| formula | symmetry | system | functional | remark | calculated band gap [eV] | observed |
|---|---|---|---|---|---|---|
| Sr4As2N | I4/mmm | - | optB88-vdW | - | 0.0 | - |
| RhCu5 | Cmmm | +5.4% shear strain between [100] and [001] | HSE12s | - | 0.0 | - |
| MgO2 | Pa-3 | +3% uniaxial strain along [001] | DFT-HSE06 | - | 6.4 | MgO2 (Pa-3): optical gap 4.41 eV (nanostructure, UV-Vis absorption) |
| Rb3GaH6 | Fm-3m | - | DFT-HSE06 | - | 2.5 | - |
| BaPdPt2O6 | Cmmm | on the lattice of SrPdPt2O6 | DFT-PBEsol | - | 0.0 | - |
| InGa5P3Bi3 | P3m1 | - | DFT-HSE06 | - | 0.0 | - |
| wurtzite CdS | - | [1-100] axis strained uniaxially by -0.5% | vdW-DF3-opt2 | - | 1.0 | unstrained CdS (wurtzite, P63mc): band gap 2.5 eV |
| Ba2LaNbO6 | R-3 | - | B3LYP+SOC | - | 5.0 | - |
| CuIr3 | Cmmm | -1.2% uniaxial strain along [100] | TASK | - | 0.0 | - |
| CoIrGe2 | Pmn21 | - | PBEsol+DMFT | - | 0.0 | - |
| LiTl2GaF6 | P-3m1 | - | HISS | - | 6.5 | - |
| Ti2MoSi2 | C2/m | on the lattice of Ti2MoAl2 | DFT-r2SCAN | - | 0.0 | - |
| LaGaSe2 | P21 | +1% biaxial strain in the (001) plane | B1WC | - | 1.3 | - |
| ordered Rb0.5Na0.5BeP | P4mm | - | DD-RSH-CAM | - | 1.6 | - |
| NaIrTe2 | P63/mmc | +1.5% biaxial strain in the (0001) plane | DFT-HSE06 | - | 0.9 | - |
| BaAs3 | P2_1/c | - | DD-RSH-CAM+SOC | - | 1.6 | - |
| Ge2Sn3 | R3m | - | DFT-HSE06 | - | 0.0 | - |
| Ag2HgBr2I2 | P1 | +1.5% biaxial strain in the (010) plane | DFT-r2SCAN | - | 1.6 | - |
| K2LiAlH6 | Fm-3m | at 4.5 GPa | M06-2X | - | 6.3 | - |
| Mo2NiGa | F-43m | - | PBEsol+SOC | - | 0.0 | - |
| CaHfN2 | I-42d | - | DD-RSH-CAM | - | 3.9 | - |
| Sr2AgO2I | R-3m | - | DSH | - | 4.6 | - |
| Zr5TiO6 | P-6 | - | DFT (LDA) | - | 0.0 | - |
| ZnSn5 | Cmmm | - | DFT (LDA) | doubtful: it relaxed to a cell whose proportions differ from the given one's by over 8% | 0.0 | - |
| ZrSi2C3 | Imm2 | biaxial ε∥ = -2.4%, (100) plane | DFT-HSE06 | - | 0.9 | - |
| LiTlZrF6 | P312 | +3% biaxial strain parallel to (0001), zero out-of-plane strain | PBEsol0 | - | 7.7 | - |
| ordered Cs0.2K0.4Rb0.4F | C2/m | - | DFT-HSE06 | - | 7.7 | - |
| Ir5Ni | P4/mmm | +2% biaxial strain in the (110) plane | DFT-HSE06 | - | 0.0 | - |
| CuAgHgGeS3Te | P1 | - | DFT-PBEsol | - | 0.0 | - |
| Cd2MgTe3 | Imm2 | - | DFT-HSE06 | - | 2.1 | - |
| Na3TaSe3S | Cm | - | DFT-HSE06 | - | 3.2 | - |
| ordered In0.25Ga0.75P0.5As0.5 | R3m | - | DD-r2SCANH | - | 1.1 | - |